* Pt4Ag [R-3m]: PET-OMat-S (machine-learned potential) ΔHf 0.0 eV/atom
* Ta10CoIr [C2/m]: HSE06 ΔHf -0.2 eV/atom
* sodium silver chloride (NaAg2Cl3) [I4/mmm]: PBEsol ΔHf -0.9 eV/atom
* Cu3Au-type TiPt3, external pressure of 8 GPa: MEAM (force field) mean atomic volume 15 Å^3/atom; vs lab value: TiPt3 (Pm-3m) at ambient pressure: volume 14.80 Å³/atom (diffraction)
* mercury lead fluoride (HgPbF6) [R-3]: vdW-DF2 calculated band gap Eg 1.2 eV
* Ti3RuAl3Sn2 [P-62m]: HSE06 near-Fermi-level density of states (DOS, window half-width ≈ 0.2 eV) 0.442 states/eV per atom
* cadmium titanium oxide (Cd2TiO4) [C2/m]: MACE-MPA-0+D3(BJ) (machine-learned potential) ΔHf -2.0 eV/atom
* AgAuCuZn [Pmmm]: rev-vdW-DF2 mean atomic volume 15 Å^3/atom
* Sr6Sb2AsBr3 [C2/m]: PBEsol ΔHf -1.6 eV/atom
* MgCdSSe [P3m1], ε_biax = -0.5% in the (0001) plane: r2SCAN (remark: without LO-TO splitting) maximum zone-center phonon frequency (no LO-TO splitting) 312 cm-1
* AlPdGa [P-6m2]: WC ΔHf -0.4 eV/atom
* Sc2S2O6ClF [Pm], same cell size and shape as Sc2Se2O6ClF: LDA calculated band gap Eg 3.3 eV